Simulation summary

r2SCAN+D4 run on Ti2OTe2 in I4/mmm finished: V/N = 22.7 Å3/atom
PBE run on Gd₂MoO₄N in #12 finished: V/N = 13.8 Å3/atom
r2SCAN run on Ca-Au compound Ca₇Au₃ in #186 finished: V/N = 31.2 Å3/atom; vs lab value: Ca7Au3 (Pbca): volume 31.17 Å³/atom (diffraction)
r2SCAN run on BaThO₃ (barium thorate) in #161 finished: V/N = 18.4 Å3/atom; vs lab value: BaThO3 (Pm-3m): volume 17.98 Å³/atom (diffraction)
PBE run on YCu₅S₄ (yttrium copper sulfide) in #12, spin-restricted finished: V/N = 17.3 Å3/atom
HSEsol run on BaAg2SnSe4 in I222 finished: V/N = 27.5 Å3/atom; vs lab value: volume 27.81 Å³/atom (298 K, diffraction)
r2SCAN run on KCaBr₃ (potassium calcium bromide) in #221 finished: V/N = 36.2 Å3/atom
r2SCAN run on Li₂Ta₂N₃ (lithium tantalum nitride) in #194 finished: V/N = 9.6 Å3/atom
r2SCAN run on Zr5Nb3Cd2Al4 in Pm finished: V/N = 19.1 Å3/atom
HSE06 run on Na₂S (sodium sulphide) in #194 finished: V/N = 20.3 Å3/atom; vs lab value: Na2S (Fm-3m): volume 23.39 Å³/atom (diffraction)
r2SCAN+rVV10 run on Rb₂PdP₂ (rubidium palladium phosphide) in #63 finished: V/N = 28.1 Å3/atom
PBE run on LaMg3 in Fm-3m finished: V/N = 26.5 Å3/atom; vs lab value: volume 26.16 Å³/atom (diffraction)
r2SCAN run on Ba₂AgTeO₆ in #87 finished: V/N = 14.7 Å3/atom
r2SCAN run on triclinic magnesium pyroborate finished: V/N = 9.5 Å3/atom; vs lab value: volume 9.57 Å³/atom (diffraction)
r2SCAN run on Zr3AlC2 MAX phase in P63/mmc finished: V/N = 16.0 Å3/atom
r2SCAN run on LuHfNbO₆ (lutetium hafnium niobium oxide) in #2 finished: V/N = 11.6 Å3/atom
r2SCAN run on VMo9 in P4/m finished: V/N = 15.4 Å3/atom
r2SCAN run on LiCoPdF6 in P-31c finished: V/N = 11.0 Å3/atom
r2SCAN+U run on Mn₅O₆ (manganese oxide) in #5 finished: V/N = 11.4 Å3/atom
r2SCAN run on EuAuSb in P63/mmc finished: V/N = 26.9 Å3/atom; vs lab value: volume 26.70 Å³/atom (diffraction)
r2SCAN+U run on FeSbOF₆ in #9 finished: V/N = 15.2 Å3/atom
r2SCAN run on TaO(AsO4) in P4/n finished: V/N = 12.4 Å3/atom
r2SCAN+rVV10 run on monoclinic MnSb₂S₄ finished: V/N = 23.5 Å3/atom; vs lab value: MnSb2S4 (Pnma): volume 22.45 Å³/atom (diffraction)
r2SCAN+U+rVV10 run on MnVI₅ (manganese vanadium iodide) in #2 finished: V/N = 34.8 Å3/atom
HSE06 run on CuPS in #62 finished: V/N = 17.6 Å3/atom
r2SCAN run on Sr₃Ga₂As₄ (strontium gallium arsenide) in #15 finished: V/N = 27.1 Å3/atom
r2SCAN+rVV10 run on Na2MgPb in P63/mmc finished: V/N = 27.9 Å3/atom; vs lab value: volume 28.75 Å³/atom (293 K, diffraction)
HSE06 run on LuInO₃ (lutetium indium oxide) in #148 finished: V/N = 13.2 Å3/atom
r2SCAN run on Hg₃AsS₄Br in #186 finished: V/N = 26.1 Å3/atom
HSE06 run on Ba₂MgF₆ (barium magnesium fluoride) in #225 finished: V/N = 15.0 Å3/atom
r2SCAN run on K₅TlP₂S in #44 finished: V/N = 37.6 Å3/atom
r2SCAN run on TaWC₂ (tantalum tungsten carbide) in #186 finished: V/N = 10.8 Å3/atom